1. Ge3 Si7 in #8, -2.4% uniaxial strain along [010], other dimensions held: PBE ⟨dNN⟩ 2.371 Å, minimum first-shell coordination distance d_min of Ge 2.396 Å, first-shell Ge bond distance (max.) 2.434 Å
2. MgZnO2 in R3m: r²SCAN volume 12 Å^3/atom
3. corundum-type In2O3 in R-3c: r2SCAN+rVV10 volume 13 Å^3/atom; vs experimental value: volume 12.61 Å³/atom (diffraction)
4. Al3 Ni3 Ti1 W1 in #160, +3.6% shear strain between [11-20] and [0001]: PBEsol D(E) averaged from about 0.2 eV below to about 0.2 eV above EF 0.471 states/eV per atom, strain energy per atom 2.661 meV/atom, shear stress σs 1.801 GPa